Simulation summary

Within DFT-LDA, the (0001) SnMg3 surface in #194 (5.1 Å thick) is found to have a surface energy of 0.6 J/m2. A sheet of Sb2S3 in C2/m (1 layer) was studied in PET-OMAD-S+D3(BJ) (machine-learned potential), where its cleavage energy equals 0.5 J/m2. Within DFT (PBEsol), N substituting for S (next to 1 Mo and 2 Re) in MoReS2Te2 in Imm2 (25% N) (remark: doubtful: the average over energy may be far from the value at the Fermi level itself, and can even change the other way) is found to have a density of states within about 0.4 eV of the Fermi level of 0.471 states/eV per atom. The point defect Mg_{Cr} in a sheet of CrCl3 (1-in-8 replacement) was studied in MACE-MPA-0 (machine-learned potential), where its substitution energy equals -1.6 eV. Within PBE+D3, a sheet of In3GaSe3S in Pm (2 layers) (remark: doubtful) is found to have an electron affinity of 4.5 eV. Within PET-OMat-S (machine-learned potential), ZrHfO4 in #4 is found to have a volume of 11 Å³/atom. Within DFT (PBEsol), the point defect O_{N} (site 2 of 4) in GaSc4YN6 in #10 (1-in-12 replacement) is found to have a lattice constant a of 5.520 Å, a lattice constant b of 3.169 Å, a lattice constant c of 7.846 Å, a mean distance from the doped site to its 6 nearest neighbours of 2.324 Å and a change in volume per atom of -0.254 %. Within MACE-MPA-0 (machine-learned potential), the (100) Al3InAs4 surface in #139 (8.1 Å thick) is found to have a surface energy of 0.3 J/m2. Within DFT-LDA, the (11-20) surface of MnCo in P-6m2 (7.3 Å film) (remark: doubtful: it includes the strain energy of another functional's geometry) is found to have a surface energy of 4.2 J/m2. PbSiGe2 in P3m1 was studied in r2SCAN meta-GGA, where its density of states at the Fermi level equals 0.093 states/eV per atom. Within HSE06 hybrid DFT, the neutral point defect V_{S} (next to 1 Mg and 3 Zn) in ZnCd2MgS4 in #156 (calculated in a cell of 32 atoms) is found to have a calculated widest gap near the Fermi level of 1.941 eV and a calculated gap between filled and empty levels of 1.941 eV. CsCNS in #62 was studied in DFT (PBEsol), where its volume equals 26 Å³/atom. As measured, it has a volume of 26.31 Å³/atom (diffraction). Within PBE0@PBE, the (0001) α-quartz SiO2 surface in #152 (5.5 Å thick) is found to have an electron affinity of 3.8 eV. Experiment gives SiO2 (phase not stated) an electron affinity of 0.9 eV. the (11-20) ZnMg3S4 surface in #187 (8.4 Å thick) was studied in MACE-MPA-0 (machine-learned potential), where its surface energy equals 0.5 J/m2. Within GFN1-xTB (tight binding), zinc-blende AgCl is found to have a volume of 28 Å³/atom. In experiments on AgCl (Fm-3m), the volume is 21.33 Å³/atom (diffraction). The neutral point defect V_{C} in Zr2CN in #123 (calculated in a cell of 32 atoms) was studied in DFT (PBEsol), where its mean outward shift of the defect site's first shell of neighbours equals 0.082 Å and its largest shift of a host atom equals 0.089 Å. Within DFT (PBE), the (100) AgLi2F6 surface in #136 (7.1 Å thick) (remark: doubtful: it includes the strain energy of another functional's geometry) is found to have a surface energy of 0.4 J/m2. Within r2SCAN+D4, AlGa2InO6 in #8 is found to have a volume of 11 Å³/atom. Sc substituting for Ta in TaNbS3Se in P3m1 (1 in 4) was studied in PBE+D3(BJ), where its density of states within about 0.4 eV of the Fermi level equals 0.589 states/eV per atom. the (110) HgCo2Ti surface in #225 (4.3 Å thick) was studied in RPBE, where its work function equals 3.4 eV. Within vdW-DF-C09, the (11-20) wurtzite MgO surface (5.0 Å thick) is found to have an electron affinity of 2.3 eV. When MgO (Fm-3m) is measured, the electron affinity is 1 eV. Within r2SCAN meta-GGA, the (110) Ba2S3 surface in #109 (6.2 Å thick) is found to have a calculated band gap of 2.0 eV. Within r2SCAN+rVV10, a 2D slab of MnCdCl4 in #10 (layer number N = 1) is found to have an ionization energy of 7.0 eV. Within PBE+D3(BJ), the neutral point defect W_{Nb} in WNbS3Te in #156 (supercell size: 24 atoms, reference: pure elements) is found to have a formation energy of 0.8 eV. Within PBE0, the (11-20) AlInSc2N4 surface in #166 (6.3 Å thick) is found to have an electron affinity of 2.7 eV. InAl3Mg4 in #166 was studied in DFT (PBEsol), where its density of states within about 0.4 eV of the Fermi level equals 0.415 states/eV per atom, its highest zone-centre vibration of the computed cell equals 287.4 cm⁻¹ and its energy of mixing from MgAl and MgIn in the R-3m structure equals 17.83 meV/atom. The point defect I_{Se} (site 2 of 7) in W4Se7Te in #156 (1-in-28 replacement) was studied in PBE+D3(BJ), where its lattice constant a equals 3.311 Å, its lattice constant c equals 25.96 Å, its mean distance from the doped site to its 3 nearest neighbours equals 2.773 Å and its change in volume per atom equals 0.801 %. Within MS2, the (010) surface of GaAl2As2P in Cm (8.0 Å film) (remark: doubtful: it includes the strain energy of another functional's geometry) is found to have a surface energy of 0.9 J/m2. The (110) surface of TiO2(B) in C2/m (10.6 Å film) was studied in PBEsol+U (remark: doubtful: it includes the strain energy of another functional's geometry), where its surface energy equals 0.8 J/m2. As measured, TiO2 (rutile, P42/mnm) has a mean surface energy of 2.2 J/m² (calorimetry). ZnTe in #216 was studied in DFT (PBE), where its lattice constant a equals 6.162 Å. In experiments on it, a = 6.104 Å (300 K). V5B2Pb in #140 was studied in DFT-LDA (remark: doubtful: it includes the strain energy of another functional's geometry), where its formation energy equals -0.3 eV/atom. The (100) surface of CoAl6 in C2/m (12.9 Å film) was studied in DFT (PBEsol), where its density of states within about 0.2 eV of the Fermi level equals 0.391 states/eV per atom.